Computed values

compound  space group  system  theory  remark  maximum zone-center phonon frequency (no LO-TO splitting) [1/cm]  expt.
SiGe  Pmma, no. 51  under biaxial strain of +2.4% in the (100) plane  GFN1-xTB (tight binding)  without LO-TO splitting  416  Si0.5Ge0.5 (diamond-type random alloy, Fd-3m): highest zone-centre phonon = 490 cm⁻¹ (film, 300 K, Raman scattering)